Computed values

monoclinic MoNb<sub>2</sub>O<sub>6</sub> in No. 13 by r2SCAN+U (remark: the magnetic order is undecided) → largest atomic moment 1.80 μB, magnetisation 0.00 T, lead of parallel spins over the best other order -1 meV per magnetic atom
triclinic RuBi<sub>2</sub>O<sub>7</sub> in No. 1 by r2SCAN+rVV10 → largest atomic moment 0.73 μB, magnetisation 0.00 T, size of the spin polarisation at Fermi level 0.00 %
trigonal CrSc<sub>5</sub>Fe<sub>3</sub>Cu<sub>3</sub>O<sub>15</sub> in No. 157 by r2SCAN+U → largest atomic moment 3.78 μB, magnetisation 0.00 T, lead of parallel spins over the best other order -186 meV per magnetic atom
Cr7N in P4/mmm by r2SCAN → largest atomic moment 3.29 μB, magnetisation 0.56 T, size of the spin polarisation at Fermi level 28 %
tetragonal Ti<sub>2</sub>AsF in No. 139 by r2SCAN+rVV10 → largest atomic moment 0.36 μB, magnetisation 0.00 T, size of the spin polarisation at Fermi level 0.00 %, lead of parallel spins over the best other order -7 meV per magnetic atom
monoclinic WMn<sub>2</sub>O<sub>7</sub> in No. 14 by r2SCAN+U+rVV10 → largest atomic moment 2.55 μB, magnetisation 0.00 T, lead of parallel spins over the best other order -11 meV per magnetic atom
rhombohedral CrPdSe<sub>3</sub> in No. 148 by r2SCAN+rVV10 → largest atomic moment 2.87 μB, magnetisation 0.00 T, size of the spin polarisation at Fermi level 0.00 %, lead of parallel spins over the best other order -5.9 meV per magnetic atom
trigonal Sn<sub>5</sub>Co<sub>4</sub> in No. 164 by r2SCAN (remark: the magnetic order is undecided) → largest atomic moment 2.02 μB, magnetisation 0.37 T, size of the spin polarisation at Fermi level 37 %, lead of parallel spins over the best other order 0.0 meV per magnetic atom
triclinic Co<sub>4</sub>BaN<sub>2</sub> in No. 2 by r2SCAN (remark: the magnetic order is undecided) → largest atomic moment 1.96 μB, magnetisation 0.89 T, size of the spin polarisation at Fermi level 38 %
Ti2GeO3 in Amm2 by r2SCAN+U → largest atomic moment 0.67 μB, magnetisation 0.00 T
monoclinic Cr<sub>2</sub>Y<sub>2</sub>S<sub>5</sub> in No. 4 by r2SCAN+rVV10 → largest atomic moment 3.35 μB, magnetisation 0.00 T, lead of parallel spins over the best other order -24 meV per magnetic atom
triclinic MoFe<sub>3</sub>O<sub>6</sub> in No. 2 by r2SCAN+U → largest atomic moment 3.90 μB, magnetisation 0.00 T, lead of parallel spins over the best other order -254 meV per magnetic atom
monoclinic Sc<sub>2</sub>Mn<sub>2</sub>S<sub>5</sub> in No. 12 by r2SCAN+rVV10 → largest atomic moment 4.24 μB, magnetisation 0.00 T, lead of parallel spins over the best other order -70.3 meV per magnetic atom
tetragonal AlMnPt<sub>2</sub> in No. 139 by r2SCAN (remark: the magnetic order is undecided) → largest atomic moment 4.02 μB, magnetisation 0.00 T, size of the spin polarisation at Fermi level 0.00 %, lead of parallel spins over the best other order -2 meV per magnetic atom
CuAu-type PtNi by OFR2 → largest atomic moment 0.77 μB, magnetisation 0.48 T, size of the spin polarisation at Fermi level 57 %, lead of parallel spins over the best other order 31 meV per magnetic atom; vs experiment: Ni0.5Pt0.5 (alloy, Fm-3m): ordered moment = 0.28 μB (for Ni, magnetic diffuse neutron scattering); PtNi (disordered, Fm-3m): saturation moment per atom = 0.25 μB (disordered, vibrating sample magnetometer)
tetragonal Sn<sub>4</sub>CoMn in No. 124 by r2SCAN → largest atomic moment 3.77 μB, magnetisation 0.00 T, size of the spin polarisation at Fermi level 0.00 %, lead of parallel spins over the best other order -36 meV per magnetic atom
VRu8Si7 in Pm-3m by r2SCAN → largest atomic moment 1.06 μB, magnetisation 0.00 T, size of the spin polarisation at Fermi level 0.00 %, lead of parallel spins over the best other order -7 meV per magnetic atom
LiMnRhO4 in P4122 by HSE06 → largest atomic moment 2.65 μB, magnetisation 0.00 T, lead of parallel spins over the best other order -5 meV per magnetic atom
rhombohedral InFeZnO<sub>4</sub> in No. 160 by r2SCAN+U → largest atomic moment 3.82 μB, magnetisation 0.00 T, lead of parallel spins over the best other order -196 meV per magnetic atom
monoclinic MoMn<sub>2</sub>N<sub>3</sub> in No. 8 by r2SCAN → largest atomic moment 3.59 μB, magnetisation 0.00 T, lead of parallel spins over the best other order -275 meV per magnetic atom
orthorhombic Ni<sub>14</sub>O<sub>13</sub>F<sub>2</sub> in No. 71 by r2SCAN+U+rVV10 → largest atomic moment 1.67 μB, magnetisation 0.00 T, lead of parallel spins over the best other order -102 meV per magnetic atom
monoclinic Co<sub>3</sub>TaB<sub>2</sub> in No. 11 by r2SCAN (remark: the magnetic order is undecided) → largest atomic moment 1.28 μB, magnetisation 0.00 T, size of the spin polarisation at Fermi level 0.00 %, lead of parallel spins over the best other order -1 meV per magnetic atom
monoclinic Pd<sub>7</sub>Ni<sub>2</sub>Sb in No. 12 by r2SCAN (remark: the magnetic order is undecided) → largest atomic moment 1.16 μB, magnetisation 0.22 T, size of the spin polarisation at Fermi level 57 %, lead of parallel spins over the best other order 0.0 meV per magnetic atom
Li10MnO6 in Pnma by r2SCAN+U → largest atomic moment 3.88 μB, magnetisation 0.00 T, lead of parallel spins over the best other order -120.8 meV per magnetic atom